| compound | space group | system | experiment | method | remark | result |
|---|---|---|---|---|---|---|
| ordered Ta0.5Nb0.5C | P4/mmm | - | - | BLYP | doubtful: it includes the strain energy of another functional's geometry | formation energy -0.63 eV per atom |
| ordered Hf0.5Zr0.5C | P4/mmm | superlattice period 1 + 1 | - | DFT-r2SCAN | - | resistivity times mean free path, ρλ (along c) 29.44 10⁻¹⁶ Ω m² |
| Ga1 In2 N3 | P-3m1 | - | - | PET-OMat-S (machine-learned potential) | - | volume 12.0 Å³ per atom |
| Ag2 Au1 In1 | P3m1 | - | - | DFT-PBEsol | - | bulk modulus 107 GPa |
| wurtzite gallium mononitride | P6_3mc | ε_biax = -2.25% in the (0001) plane, all other strains zero | unstrained GaN (wurtzite, P63mc): band gap = 3.4 eV (at Γ) | HSE06@PBE | - | calculated smallest direct gap 3.465 eV |
| C1 N1 Na1 O1 | R3m | +2% isotropic strain within the (11-20) plane | unstrained C1 N1 Na1 O1 (R3m): volume = 13.93 Å³/atom (diffraction) | PET-OMat-S (machine-learned potential) | - | volume 15.2 Å³ per atom |
| cubic gallium(III) antimonide | - | pressure: 2 GPa | - | PET-MAD-S 1.6 (machine-learned potential) | - | volume 27.9 Å³ per atom |
| B1 lithium chloride | - | +2.4% isotropic strain within the (001) plane | unstrained LiCl (NaCl structure, Fm-3m): band gap = 9.4 eV | DFT-r2SCAN | - | calculated band gap 7.15 eV |
| Nb2Hf2C3 | I4/mmm | - | - | DFT-PBEsol | - | formation energy -0.69 eV per atom |
| Al1 N3 Sc2 | I4/mmm | - | - | DFT-PBE | - | calculated smallest direct gap 0.392 eV |
| chalcopyrite lithium gallium ditelluride | - | pressure: 2 GPa | LiGaTe2 (chalcopyrite, I-42d) at ambient pressure: band gap = 2.31 eV | optB88-vdW | - | calculated band gap 1.80 eV |
| Lu (lutecium) | P6_3/mmc | +1% isotropic strain within the (0001) plane | unstrained Lu (P63/mmc): resistivity = 58 μΩ cm (293 K) | DFT-PBEsol | - | resistivity at 300 K 37.2 μΩ cm |
| Al2 Co1 Ru1 | P4/mmm | superlattice period 1 + 1 | - | PET-OMat-S (machine-learned potential) | - | volume 12.7 Å³ per atom |
| Al1 In2 Sb3 | I-4m2 | - | - | rSCAN | - | volume 33.2 Å³ per atom |
| Au2 Cu1 In1 | P3m1 | same cell size and shape as Au2AgIn | - | DFT-PBEsol | - | mean Fermi velocity 9.640 10⁵ m/s; Drude plasma energy (mean over directions) 6.651 eV; Drude plasma energy (in the basal plane) 6.567 eV; Drude plasma energy (along c) 6.818 eV; resistivity times mean free path, ρλ (mean over directions) 11.83 10⁻¹⁶ Ω m²; resistivity times mean free path, ρλ (in the basal plane) 11.48 10⁻¹⁶ Ω m² |
| WCu2Pt | P4/mmm | - | - | DFT-r2SCAN | - | volume 13.8 Å³ per atom |
| Hf1 Mo1 Si4 | P4/mmm | - | - | DFT-r2SCAN | - | density of states within about 0.2 eV of the Fermi level 0.250 states/eV per atom; Drude plasma energy (mean over directions) 4.968 eV; Drude plasma energy (in the basal plane) 5.579 eV; Drude plasma energy (along c) 3.437 eV; resistivity times mean free path, ρλ (mean over directions) 15.64 10⁻¹⁶ Ω m²; resistivity times mean free path, ρλ (in the basal plane) 12.64 10⁻¹⁶ Ω m² |
| Ca1 Cu1 Sb1 | P6_3/mmc | - | - | PBE+rVV10L | - | calculated band gap 0.00 eV |
| rock-salt ScS | Fm-3m | +0.75% uniaxial strain along [110] | - | DFT-PBE | - | density of states within about 0.2 eV of the Fermi level 0.545 states/eV per atom; mean Fermi velocity 7.079 10⁵ m/s; Drude plasma energy (mean over directions) 6.490 eV; resistivity times mean free path, ρλ (mean over directions) 8.739 10⁻¹⁶ Ω m²; energy relative to the unstrained cell 0.335 meV/atom; uniaxial stress, positive in tension 0.846 GPa |
| HfZrTiN3 | I4mm | - | - | DFT-PBEsol | - | density of states within about 0.2 eV of the Fermi level 0.347 states/eV per atom; shear modulus (Hill average) 167.7 GPa; Young's modulus (Hill average) 417.5 GPa; elastic constant C11 505.5 GPa; elastic constant C12 214.4 GPa; elastic constant C13 115.9 GPa |
| periclase (magnesium monoxide) | - | -0.5% isotropic strain within the (001) plane | - | rigid-ion Morse (force field) | - | energy relative to the unstrained cell 0.495 meV/atom; mean in-plane stress, positive in tension -1.684 GPa |
| zinc-blende cadmium(II) telluride | F-43m | +2% isotropic strain within the (001) plane | unstrained CdTe (F-43m): highest zone-centre phonon = 141 cm⁻¹ (Raman scattering) | PET-OMAD-S (machine-learned potential) | without LO-TO splitting | highest zone-center phonon frequency 141 cm⁻¹ |
| zinc-blende BeS | F-43m | - | band gap = 5.5 eV | HSE06@PBE | - | calculated band gap 4.07 eV |
| Al1 Mo3 | Pm-3m | - | - | DFT-PBE | without LO-TO splitting | highest zone-center phonon frequency 328 cm⁻¹ |
| TiWRuC | P63mc | - | - | PET-OMat-S (machine-learned potential) | - | lowest optical phonon at the zone centre (negative if imaginary) 45.88 cm⁻¹ |
| CdBeSSe | P3m1 | - | - | DFT-PBE | - | mean electron effective mass 0.19 electron masses |
| SrGaSiH | P3m1 | - | volume = 19.00 Å³/atom (diffraction) | DFT-PBEsol | - | volume 18.1 Å³ per atom |
| Hf1 N1 W1 | P3m1 | - | - | DFT-PBEsol | - | density 15.55 g/cm³; mean distance to the nearest neighbour 2.150 Å; lattice constant a 3.111 Å; lattice constant c 4.794 Å; mean distance from the W site to its 3 nearest neighbours 2.125 Å |
| Nb1 Si4 W1 | P4/mmm | - | - | PET-OMAD-S (machine-learned potential) | - | lowest optical phonon at the zone centre (negative if imaginary) 141.8 cm⁻¹ |
| C1 Nb1 Ta1 | P3m1 | - | - | DFT-PBEsol | - | elastic Debye temperature 456.8 K |
| tetragonal BaO2 | I4/mmm | -1.2% biaxial strain in the (001) plane | - | DFT-r2SCAN | - | energy relative to the unstrained cell 3.397 meV/atom; mean in-plane stress, positive in tension -2.497 GPa |
| TaWMo2 | F-43m | - | - | SevenNet-l3i5 (machine-learned potential) | - | formation energy -0.13 eV per atom |